DFT results

[GGA-PBEsol] cubic ReO3 (space group Pm-3m), -1% biaxial strain parallel to (111) (remark: doubtful): phonon contribution to the basal-plane electrical resistivity at room temperature = 4.882 μΩ-cm, ρph(300 K) along c = 4.595 μΩ-cm, dimensionless electron–phonon coupling λel-ph = 0.185, electron mean free path at room temperature = 28.57 nm; vs observed: unstrained ReO3 (Pm-3m): resistivity = 9.2 μΩ cm (295 K)
[GGA-PBEsol] rock-salt SnAs (space group Fm-3m), -1% uniaxial strain along [001]: phonon contribution to the basal-plane electrical resistivity at room temperature = 7.503 μΩ-cm, ρph(300 K) along c = 6.736 μΩ-cm, dimensionless electron–phonon coupling λel-ph = 0.454, electron mean free path at room temperature = 12.97 nm; vs observed: unstrained SnAs (Fm-3m): resistivity = 50 μΩ cm (298 K); unstrained SnAs (NaCl-type (rock salt), Fm-3m): electron–phonon coupling constant = 0.7 (by McMillan's formula, heat capacity with McMillan formula)
[r²SCAN] InTe (space group Fm-3m), -2% biaxial strain in the (111) plane: phonon contribution to the basal-plane electrical resistivity at room temperature = 23.15 μΩ-cm, ρph(300 K) along c = 21.52 μΩ-cm, dimensionless electron–phonon coupling λel-ph = 0.761, electron mean free path at room temperature = 5.715 nm; vs observed: unstrained InTe (cubic rocksalt, Fm-3m): electron–phonon coupling constant = 0.63 (by McMillan's formula, specific heat with McMillan formula)
[GGA-PBEsol] L12 TaCo3 (space group Pm-3m), +1% uniaxial strain along [001]: phonon contribution to the basal-plane electrical resistivity at room temperature = 11.88 μΩ-cm, ρph(300 K) along c = 11.48 μΩ-cm, dimensionless electron–phonon coupling λel-ph = 0.181, electron mean free path at room temperature = 9.504 nm
[GGA-PBEsol] hexagonal Ta2MoN3 (space group P-6m2), in the unit cell of W2MoN3: phonon contribution to the basal-plane electrical resistivity at room temperature = 44.81 μΩ-cm, ρph(300 K) along c = 39.92 μΩ-cm, dimensionless electron–phonon coupling λel-ph = 1.102, electron mean free path at room temperature = 4.514 nm
[r²SCAN] B2 MgLa, uniaxial ε_[001] = +2%, ε⊥ = 0: phonon contribution to the basal-plane electrical resistivity at room temperature = 65.79 μΩ-cm, ρph(300 K) along c = 61.83 μΩ-cm, dimensionless electron–phonon coupling λel-ph = 0.645, electron mean free path at room temperature = 2.805 nm
[GGA-PBEsol] rhombohedral W3Nb2 (space group R-3m), in the unit cell of W3Mo2: phonon contribution to the basal-plane electrical resistivity at room temperature = 3.896 μΩ-cm, ρph(300 K) along c = 4.092 μΩ-cm, dimensionless electron–phonon coupling λel-ph = 0.217, electron mean free path at room temperature = 21.54 nm
[GGA-PBEsol] Ti2CAl MAX phase (space group P63/mmc): phonon contribution to the basal-plane electrical resistivity at room temperature = 8.431 μΩ-cm, ρph(300 K) along c = 33.61 μΩ-cm, dimensionless electron–phonon coupling λel-ph = 0.153, electron mean free path at room temperature = 15.84 nm; vs observed: resistivity = 23 μΩ cm (300 K), resistivity = 39 μΩ cm (300 K)